## hexagonal ZrP (P63/mmc)
DFT-PBEsol results
volume: 18 Å³ per atom
measured: ZrP (Fm-3m): volume 18.30 Å³/atom (diffraction)

## SnSi3 (P2/m)
DFT-PBEsol results
volume: 23 Å³ per atom

## Ca2Pd3Zn (R-3m)
DFT-HSE06 results
volume: 19 Å³ per atom

## La2ZnCu (Amm2)
DFT (LDA) results
volume: 23 Å³ per atom

## CaC2-III (C2/m)
DFT-PBEsol results
volume: 16 Å³ per atom
measured: CaC2 (P-1): volume 16.32 Å³/atom (diffraction)

## KCsMg2P2 (P4mm)
DFT-PBEsol results
volume: 27 Å³ per atom

## PbZn3SSe3 (Pmm2)
PET-OMat-S (machine-learned potential) results
volume: 26 Å³ per atom

## ScNi6P4 (P-6m2)
DFT-PBEsol results
volume: 12 Å³ per atom

## Ca2AlBiO6 (R3)
DFT-PBEsol results
volume: 13 Å³ per atom

## AgSnGaF6 (P3), (0001) plane strained biaxially by +1.5%
PBEsol+D3(BJ) results
remark: doubtful: this method may have relaxed the cell to another structure than the given one
volume: 13 Å³ per atom

## Be5Zr (P6/mmm)
DFT-HSE06 results
volume: 10 Å³ per atom

## Ta3TiMo2 (P4/mmm)
SCAN results
volume: 17 Å³ per atom

## LaPt2As2 (I4/mmm)
AM05 results
volume: 20 Å³ per atom

## Mg2Hf5Zr3Zn2 (Imm2)
DFT (LDA) results
volume: 20 Å³ per atom

## Mo3Ag (P2/m)
DFT-PBEsol results
volume: 16 Å³ per atom

## CuPS3 (P42/mnm), at 8 GPa
r²SCAN+D4 results
volume: 17 Å³ per atom

## Rb3CuI2 (Immm)
DFT-r2SCAN results
volume: 49 Å³ per atom

## ZrNbSi2O7 (C2)
CHGNet 0.3.0 (machine-learned potential) results
volume: 12 Å³ per atom

## CdSc2O4 (P-42m)
SevenNet-l3i5 (machine-learned potential) results
volume: 17 Å³ per atom

## In3Al2P3As2 (Imm2), (001) plane strained biaxially by -1%
DFT-HSE06 results
volume: 24 Å³ per atom

## YGaTe3 (Cmc21)
rVV10 results
volume: 35 Å³ per atom

## Sn2PbSi5 (P-42m), -0.75% uniaxial strain along [001]
DFT-HSE06 results
volume: 26 Å³ per atom

## Ti2Sn (P63/mmc), +3% biaxial strain in the (0001) plane
DFT-PBEsol results
volume: 19 Å³ per atom
measured: unstrained Ti2Sn (P63/mmc): volume 17.81 Å³/atom (diffraction)

## Ge (Cmcm)
DFT (LDA) results
volume: 24 Å³ per atom
measured: Ge (Fd-3m): volume 22.63 Å³/atom (diffraction)